Computed values

Pm2Zr2O7 in P21, monoclinic; hybrid DFT (HSE06) (remark: 4f levels left out); calculated bandgap energy 5.5 eV
B2SeS in Cm; hybrid DFT (HSE06); magnetization M 0.0 Bohr magnetons per atom
nepheline (NaAlSiO4); DFT (r2SCAN); volume per atom 13 Å3/atom; vs experiment: volume = 13.09 Å³/atom (diffraction)
NaMn3Ti2Ta2O12 in P-1, triclinic; DFT (r2SCAN); volume per atom 11 Å3/atom
hcp cadmium metal, (10-13) face; r2SCAN+rVV10; electron work function 4.1 eV; vs experiment: Cd (hexagonal close packed, P63/mmc): work function = 4.22 eV
Ca5Au2Tl4 in Pbam, orthorhombic, (210) face; DFT (r2SCAN); surface energy γ 0.8 J/m2
La2Al4O9 in Pbam, orthorhombic; hybrid DFT (HSE06); calculated lowest direct bandgap 5.35 eV
Tm2GaSiSe4 in P-3m1, trigonal; hybrid DFT (HSE06); ΔEf -1.4 eV atom⁻¹